First-principles data

Calculations on wurtzite CdS [P63mc, no. 186] (at the r2SCAN+rVV10 geometry) with mBJ yield a calculated smallest direct gap of 2.67 eV. In experiments on it, the band gap is 2.4 eV (bulk). With DFT-HSE06, we obtain for Mg3Sb2 [P-3m1, no. 164] a calculated smallest direct gap of 1.75 eV. With DFT-HSE06, we obtain for In2Li2GeSe6 [Cc, no. 9] a calculated smallest direct gap of 2.18 eV. In experiments on In2Li2GeSe6 (Cc), the band gap is 2.3 eV (powder). With B3LYP, we obtain for SnGeS3 [P21/c, no. 14] (at the r2SCAN+rVV10 geometry) (remark: it relaxed far from the starting structure) a calculated smallest direct gap of 2.79 eV. When it is measured, the band gap is 2.23 eV. With r2SCANh, we obtain for ZnY2BaO5 [Pnma, no. 62] a calculated smallest direct gap of 4.53 eV. With r2SCAN+D4, we obtain for Pb3BiV3O12 [Cc] a calculated smallest direct gap of 3.02 eV. With DFT-HSE06, we obtain for Pb2MnO4 [P-421c] (on the r2SCAN+U structure) a calculated smallest direct gap of 2.69 eV. With DFT-HSE06, we obtain for Cu2Cs3I5 [Pnma, no. 62] (at the r2SCAN+rVV10 geometry) a calculated smallest direct gap of 3.86 eV. In experiments on it, the band gap is 3.8 eV (single crystal). Calculations on monoclinic GaTlSe2 [C2/c, no. 15] with HSE06+D3 (remark: D3 may have made this false; it relaxed far from the starting structure) yield a calculated smallest direct gap of 2.03 eV. Calculations on orthorhombic BaBr2 [Pnma] (on the r2SCAN+rVV10 structure) with DFT-HSE06 yield a calculated smallest direct gap of 5.34 eV. With DFT-HSE06, we obtain for chalcopyrite ZnGeAs2 a calculated smallest direct gap of 1.04 eV. In experiments on it, the band gap is 1.16 eV (thermal gap, extrapolated to 0 K, conductivity). Calculations on ferroelectric LiTaO3 [R3c] with HSE06+D3 yield a calculated smallest direct gap of 5.56 eV. Measurements on it find a smallest direct gap of 4.9 eV (298 K). With PBE0, we obtain for ordered Ba0.6Sr0.4TiO3 [C2/m, no. 12] (structure relaxed at the r²SCAN level) a calculated smallest direct gap of 4.13 eV. As measured, Ba0.6Sr0.4TiO3 (alloy, Pm-3m) has a smallest direct gap of 3.55 eV (film, optical transmission). With PBE+D3, we obtain for CuHo2BaO5 [Pnma, no. 62] (remark: 4f levels left out) a calculated smallest direct gap of 0.85 eV. With r2SCANh, we obtain for Cs3Sb2I9 [P-3m1] (on the r2SCAN+rVV10 structure) a calculated smallest direct gap of 1.97 eV. With r2SCAN0, we obtain for Ti4CdCu3O12 [Im-3, no. 204] a calculated smallest direct gap of 4.77 eV. With r2SCAN0, we obtain for TiAg2Cs2S4 [P42/mcm, no. 132] a calculated smallest direct gap of 3.89 eV. With DD-RSH-CAM, we obtain for InTbO3 [P63cm, no. 185] (structure relaxed at the r²SCAN level) (remark: 4f levels left out) a calculated smallest direct gap of 5.00 eV. Calculations on M'-TaYO4 [P2/c, no. 13] (structure relaxed at the r²SCAN level) with HLE17 yield a calculated smallest direct gap of 4.46 eV. Experiment gives TaYO4 (C2/c) a band gap of 5.0 eV (transmittance). Calculations on tetragonal Zn3P2 (structure relaxed at the r²SCAN level) with r2SCANh yield a calculated smallest direct gap of 1.22 eV. Measurements on it find a band gap of 1.5 eV (300 K, direct). Calculations on chalcopyrite GaAgS2 with B3LYP yield a calculated smallest direct gap of 2.33 eV. When it is measured, the band gap is 2.55 eV (chalcopyrite). Calculations on Na2Ga2GeS6 [Fdd2] with DFT-r2SCAN yield a calculated smallest direct gap of 3.21 eV. In the lab, it shows a band gap of 3.29 eV (orthorhombic). With r2SCAN0, we obtain for Cd2SrSb2 [P-3m1, no. 164] (at the r2SCAN+rVV10 geometry) a calculated smallest direct gap of 1.46 eV. With DFT-r2SCAN, we obtain for TlHgCl3 [Pnma] a calculated smallest direct gap of 2.94 eV. In the lab, it shows a band gap of 2.74 eV (single crystal, 292 K, optical absorption edge).